* Pd2NiSi6 in Immm: DFT-PBEsol volume 15 Å³ per atom
* FeNiP in P-62m: PET-OMat-S (machine-learned potential) volume 11 Å³ per atom
* NbZr3Se8 in Pmm2: PBE+D3(BJ) volume 24 Å³ per atom
* Ni, spin-restricted: DFT (r2SCAN) volume 10 Å³ per atom; vs experiment: Ni (Fm-3m): volume 10.94 Å³/atom (diffraction)
* BaSrZr2O6 in P4/mmm: rigid-ion Morse (force field) volume 15 Å³ per atom
* δ′-NbN in P63/mmc: MS2 volume 11 Å³ per atom; vs experiment: volume 10.55 Å³/atom (diffraction)
* Pb2ZrHfO6 in I4mm: SevenNet-l3i5 (machine-learned potential) volume 15 Å³ per atom
* HfTi3Si4 in Pmmm, biaxially strained by +3% in the (010) plane: SevenNet-l3i5 (machine-learned potential) volume 15 Å³ per atom
* Au5Ag2 in R-3m: EAM (force field) volume 17 Å³ per atom
* Ga2AlBN4 in P3m1, under 8 GPa: MACE-MPA-0 (machine-learned potential) volume 10 Å³ per atom
* Sn4ZrS2Se8 in P-3m1, under 6 GPa: PET-MAD-S 1.6+D3(BJ) (machine-learned potential) volume 22 Å³ per atom
* ScInGa2O6 in R3, R3 atomic arrangement with 54% mixed pairs: MACE-MPA-0 (machine-learned potential) volume 11 Å³ per atom
* Mg3SSeTe in Imm2: MACE-MPA-0 (machine-learned potential) volume 28 Å³ per atom
* In2SeS in P-6m2, under 1 GPa: PBE+D3(BJ) volume 27 Å³ per atom
* Cd4Zn2Se3Te3 in Cm, -1.2% [010] uniaxial strain: PET-OMAD-S+D3(BJ) (machine-learned potential) volume 28 Å³ per atom
* Pb2HfSnO6 in P4/mmm: DFT (LDA) volume 13 Å³ per atom
* Sb2O3 in P-3m1: DFT (r2SCAN) volume 14 Å³ per atom; vs experiment: Sb2O3 (Fd-3m): volume 17.10 Å³/atom (diffraction)
* HgZn5S6 in P3m1: DFT-PBE volume 21 Å³ per atom
* Nb3WO8 in P2/m, biaxially strained by +2% in the (001) plane: DFT-PBE volume 12 Å³ per atom
* LiAl2 in Fm-3m: DFT (r2SCAN) volume 18 Å³ per atom
* SnGeN2 in Ima2: vdW-DF-C09 volume 14 Å³ per atom
* cristobalite SiO2 in P41212: DFT-PBE volume 15 Å³ per atom; vs experiment: volume 14.35 Å³/atom (diffraction)
* ZrCd3 in Pm-3m: DFT-PBE volume 22 Å³ per atom; vs experiment: ZrCd3 (P4/mmm): volume 20.99 Å³/atom (diffraction)
* SnSi5C4Ge2 in P3m1, -1% [1-100] uniaxial strain: PET-OMat-S (machine-learned potential) volume 14 Å³ per atom